DFT results

Crystal  Symmetry  System  Theory  Remark  Result  measured
4H-ZnS  P63mc  -  HSE06 hybrid DFT  -  unit-cell edge length a 3.834 Å; cell length c 12.54 Å; density 4.053 g/cc; mean nearest-neighbour distance 2.349 Å; shortest Zn–X distance (X in the first shell) 2.348 Å; longest Zn–X distance (X = first-shell neighbor) 2.353 Å  a = 3.81, c = 12.45 Å (4H); ZnS (phase not stated): density = 4.06 g/cm³ (298 K)
LaZnSbS  R-3m, rhombohedral  -  r2SCAN meta-GGA  -  unit-cell edge length a 4.605 Å; cell length c 35.27 Å; density 5.509 g/cc; mean nearest-neighbour distance 2.772 Å  -
Ti3AuIn2  P4/mmm  -  r2SCAN meta-GGA  -  unit-cell edge length a 2.979 Å; cell length c 12.33 Å; density 8.652 g/cc; mean nearest-neighbour distance 2.906 Å; shortest In–X distance (X in the first shell) 2.979 Å; longest In–X distance (X = first-shell neighbor) 3.000 Å  -
MnCo4In3  R-3m  +1.5% biaxial strain in the (0001) plane  GGA-PBEsol  -  unit-cell edge length a 4.320 Å; cell length c 20.81 Å; density 9.410 g/cc; mean nearest-neighbour distance 2.534 Å; shortest Mn–X distance (X in the first shell) 2.534 Å; longest Mn–X distance (X = first-shell neighbor) 2.638 Å  -
In5N2As2Sb  R3m  -  r2SCAN meta-GGA  -  unit-cell edge length a 4.034 Å; cell length c 51.22 Å; density 6.030 g/cc; mean nearest-neighbour distance 2.380 Å; shortest Sb–X distance (X in the first shell) 2.756 Å; longest Sb–X distance (X = first-shell neighbor) 2.834 Å  -
AgSnGaF6  P3, trigonal  (0001) plane strained biaxially by +0.75%  r2SCAN+rVV10  -  unit-cell edge length a 5.603 Å; cell length c 4.327 Å; density 5.791 g/cc; mean nearest-neighbour distance 2.028 Å; shortest Sn–X distance (X in the first shell) 2.382 Å; longest Sn–X distance (X = first-shell neighbor) 2.474 Å  -
CuSbSn  R-3m, rhombohedral  -  GGA-PBEsol  -  unit-cell edge length a 4.532 Å; cell length c 22.68 Å; density 7.509 g/cc; mean nearest-neighbour distance 2.770 Å  -
B19 MoRh  Pmma  -1% biaxial strain in the (100) plane  r2SCAN meta-GGA  -  unit-cell edge length a 4.436 Å; unit cell dimension b 2.711 Å; cell length c 4.768 Å; density 11.52 g/cc; mean nearest-neighbour distance 2.703 Å; shortest Mo–X distance (X in the first shell) 2.703 Å  -
C2H9N4O4P  Cc, monoclinic  -  HSE06+D3  -  unit-cell edge length a 6.570 Å; unit cell dimension b 6.714 Å; cell length c 16.30 Å; density 1.710 g/cc; mean nearest-neighbour distance 1.140 Å; lattice parameter β (conventional cell) 96.05 degrees  a = 6.698, b = 6.834, c = 16.344 Å (single crystal, 293 K, single-crystal X-ray diffraction, on the paper's own axes)
S (sulfur)  P21/c, monoclinic  -2.4% uniaxial deformation along [001]  HSE06+D3  -  unit-cell edge length a 10.78 Å; unit cell dimension b 7.476 Å; cell length c 15.88 Å; density 1.928 g/cc; mean nearest-neighbour distance 2.034 Å; shortest S–X distance (X in the first shell) 2.031 Å  unstrained S (octahedral (orthorhombic), Fddd): density = 2.07 g/cm³ (273 K)
CdSn3O4  I4mm  at 6 GPa  HSE06+D3  -  unit-cell edge length a 5.266 Å; cell length c 8.704 Å; density 7.328 g/cc; mean nearest-neighbour distance 2.155 Å; shortest Cd–X distance (X in the first shell) 2.254 Å; longest Cd–X distance (X = first-shell neighbor) 2.254 Å  -
Nb8Co2PdSb4  I-42m, tetragonal  -  GGA-PBE  -  unit-cell edge length a 10.56 Å; cell length c 4.945 Å  -
Fe2Pd3Ni3  Pmmm, orthorhombic  (001) plane strained biaxially by -1%  GGA-PBEsol  -  unit-cell edge length a 3.598 Å; unit cell dimension b 3.670 Å; cell length c 7.427 Å; density 10.28 g/cc; mean nearest-neighbour distance 2.543 Å; shortest Fe–X distance (X in the first shell) 2.529 Å  -
C2H6Zn  P21/c, monoclinic  -  r2SCAN+D3(BJ)  doubtful  unit-cell edge length a 3.844 Å; cell length c 7.412 Å  a = 7.457 Å (single crystal, 150 K, single-crystal X-ray diffraction, on the paper's own axes)
InCrFCl2  P4/mmm, tetragonal  moments aligned in the same direction  GGA-PBEsol  -  unit-cell edge length a 5.021 Å; cell length c 3.962 Å; density 4.268 g/cc; mean nearest-neighbour distance 2.436 Å  -
C3I3N3  R-3c, rhombohedral  P = 1.5 GPa  HSE06+D3  -  unit-cell edge length a 7.747 Å; cell length c 21.38 Å; density 4.113 g/cc; mean nearest-neighbour distance 1.576 Å; shortest C–X distance (X in the first shell) 1.328 Å; longest C–X distance (X = first-shell neighbor) 1.328 Å  -
MnIr3Al2  P-3m1, trigonal  P = 15 GPa  GGA-PBEsol  -  unit-cell edge length a 4.160 Å; cell length c 5.097 Å; density 14.90 g/cc; mean nearest-neighbour distance 2.538 Å; shortest Mn–X distance (X in the first shell) 2.548 Å; longest Mn–X distance (X = first-shell neighbor) 2.554 Å  -
stannite CZTS  -  +0.75% uniaxial deformation along [110]  HSE06 hybrid DFT  -  unit-cell edge length a 5.444 Å; cell length c 10.88 Å; density 4.524 g/cc; mean nearest-neighbour distance 2.341 Å; shortest S–X distance (X in the first shell) 2.324 Å; longest S–X distance (X = first-shell neighbor) 2.420 Å  unstrained Cu2ZnSnS4 (kesterite, I-42m): a = 5.427, c = 10.848 Å (powder, X-ray diffraction), density = 4.54 g/cm³ (powder, measured density, not X-ray, direct density measurement)
Mn2TiS4  Cm, monoclinic  -  r2SCAN meta-GGA  -  unit-cell edge length a 13.19 Å; unit cell dimension b 3.537 Å; cell length c 6.274 Å; density 3.646 g/cc; mean nearest-neighbour distance 2.451 Å; lattice parameter β (conventional cell) 117.2 degrees  -
SnGe4Se5  C2/m, monoclinic  +1% uniaxial deformation along [100]  r2SCAN meta-GGA  -  unit-cell edge length a 13.53 Å; unit cell dimension b 4.014 Å; cell length c 9.902 Å; density 5.721 g/cc; mean nearest-neighbour distance 2.760 Å; shortest Se–X distance (X in the first shell) 2.703 Å  -
ZnV2O6 (zinc metavanadate)  C2, monoclinic  -1% uniaxial deformation along [100]  GGA-PBEsol  -  unit-cell edge length a 9.709 Å; unit cell dimension b 3.609 Å; cell length c 6.737 Å; density 3.735 g/cc; mean nearest-neighbour distance 1.734 Å; shortest Zn–X distance (X in the first shell) 1.906 Å  unstrained ZnV2O6 (C2): density = 4.38 g/cm³ (single crystal, X-ray density)
Ag5Al6  Immm, orthorhombic  P = 6 GPa  GGA-PBEsol  -  unit-cell edge length a 4.208 Å; unit cell dimension b 6.645 Å; cell length c 12.47 Å; density 6.676 g/cc; mean nearest-neighbour distance 2.635 Å; shortest Al–X distance (X in the first shell) 2.609 Å  -
C40 NbSi2  P6422  -  r2SCAN meta-GGA  -  unit-cell edge length a 4.796 Å; cell length c 6.579 Å; density 5.668 g/cc; mean nearest-neighbour distance 2.576 Å; shortest distance between niobium and a neighbouring atom 2.613 Å  a = 4.797, c = 6.592 Å (CrSi2 type), density = 5.7 g/cm³ (hexagonal, 298 K)
Mn4CoNi15  P4/mmm  -  GGA-PBEsol  -  unit-cell edge length a 3.500 Å; cell length c 17.49 Å; density 8.981 g/cc; mean nearest-neighbour distance 2.463 Å  -